DFT results

| Compound | Space group | Case | Theory | Remark | Result | measured |
|---|---|---|---|---|---|---|
| SnZnO3 | R32 | - | rigid-ion Morse (force field) | - | volume 11.1 Å³ per atom | - |
| SnTaZrSe6 | P3m1 | neutral tin-on-zirconium antisite defect, 36 atoms per supercell | r2SCAN+D3(BJ) | doubtful | electronic density of states near the Fermi level (within about 0.4 eV) 0.242 states/eV per atom | - |
| kagome FeGe(10-10) slab | - | t_film = 10.0 Å | GGA-PBE | - | electronic density of states near the Fermi level (within about 0.2 eV) 0.635 states/eV per atom; spin polarization ratio near the Fermi energy -30.16 %; largest atomic spin magnetic moment 2.087 μ_B | - |
| GaSb(110) slab | - | t_film = 6.5 Å | GGA-PBEsol | - | nearest-neighbor distance averaged over all atoms 2.645 Å; film thickness t from the outermost nuclear positions 4.851 Å; minimum distance between any two atoms 2.637 Å | - |
| AgLiCl2 | P4/mmm | - | GGA-PBEsol | - | orientationally averaged effective hole mass (harmonic average) 0.626 mₑ; G_Hill 13.27 GPa; E_Hill 36.41 GPa; stiffness matrix element C11 64.48 GPa; stiffness matrix element C12 42.81 GPa | - |
| ReTi2B2 | P4/mbm | neutral rhenium-on-titanium antisite defect, vs. pure elements, 30 atoms/cell | GGA-PBEsol | - | defect formation enthalpy ΔH_f 0.78 eV | - |
| AlNbTiC(11-20) slab | P-6m2 | t_film = 7.6 Å | r²SCAN | - | calculated band gap E_g 0.00 eV | - |
| ordered InSe0.5S0.5 | P63mc | nanosheet, thickness of 3 layers | HSE06@PBE | - | calculated band gap E_g 1.54 eV | - |
| SnHfO4(110) slab | C2/m | t_film = 11.3 Å | GGA-PBE | - | VBM depth below vacuum 7.21 eV | - |
| Fe4Li4PAs3 | Amm2 | - | GGA-PBEsol | - | unit-cell parameter a 3.713 Å; unit cell dimension b 7.429 Å; cell parameter along the c axis 12.01 Å | - |
| Ge7C | C2/m | neutral carbon vacancy, 32-site supercell, μ_C at the C-rich limit | PET-OMat-S (machine-learned potential) | - | defect formation enthalpy ΔH_f -0.58 eV | - |
| PdPtS4 | - | neutral sulfur-on-palladium antisite defect in a sheet, 36 atoms per supercell | rev-vdW-DF2 | - | calculated largest energy gap near the Fermi level 0.716 eV; calculated E_gap (HOMO-LUMO) 0.438 eV | - |
| ordered Sn0.2Si0.8C | P3m1 | nitrogen on the carbon site (site 3 of 5), substituted fraction x = 1/20 | PET-MAD-S 1.6+D3(BJ) (machine-learned potential) | - | ΔE_sub -1.17 eV | - |
| ThNa2F6 | P-62m | neutral sodium vacancy, vs. pure elements, 27 atoms/cell | GGA-PBEsol | - | defect formation enthalpy ΔH_f 6.48 eV | - |
| TiHf4CN4 | Cm | neutral hafnium vacancy (site 4 of 4), 30 atoms per supercell | GGA-PBE | doubtful: the average over energy may be far from the value at the Fermi level itself, and can even change the other way | electronic density of states near the Fermi level (within about 0.4 eV) 0.269 states/eV per atom | - |
| Zn4Li4As3P | P-43m | neutral lithium-on-zinc antisite defect, 24 atoms per supercell | HSE06 | - | calculated largest energy gap near the Fermi level 1.522 eV; calculated E_gap (HOMO-LUMO) 0.000 eV | - |
| GeSSe | P3m1 | nanosheet, thickness of 3 layers | r2SCAN+D3(BJ) | - | cleaving energy 0.34 J m⁻² | - |
| Fe(001) slab | Fm-3m | t_film = 8.5 Å | r2SCAN+rVV10 | doubtful | calculated band gap E_g 0.00 eV | bulk Fe (Im-3m): band gap = 0 eV (a metal, no gap) |
| BiSbSeTe2 | C2/m | sheet, 1 layer | PBE+D4 | - | enthalpy of formation -0.17 eV per atom | - |
| MoSeTe | P-6m2 | tungsten on the molybdenum site (next to 6 Se), substituted fraction x = 1/8 | HSE06@PBE | - | calculated largest energy gap near the Fermi level 0.988 eV; calculated E_gap (HOMO-LUMO) 0.988 eV | - |
| PtZrS2Se2 | Pm | nanosheet, thickness of 2 layers | rev-vdW-DF2 | - | nearest-neighbor distance averaged over all atoms 2.479 Å; thickness t measured between outermost atomic centres 9.209 Å; average interlayer spacing 5.922 Å | - |
| TaZr2C3 | P-3m1 | neutral zirconium-on-tantalum antisite defect, 24 atoms per supercell | r²SCAN | - | electronic density of states near the Fermi level (within about 0.4 eV) 0.204 states/eV per atom | - |
| ordered Sn1.5Ge0.5C(11-20) slab | P3m1 | t_film = 5.6 Å | LDA | doubtful: it includes the strain energy of another functional's geometry | γ_surf 0.83 J m⁻² | - |
| GaKF4(100) slab | I-4m2 | t_film = 3.7 Å | LAK | doubtful: the result may owe much to the strain of another method's geometry | calculated band gap E_g 5.34 eV | - |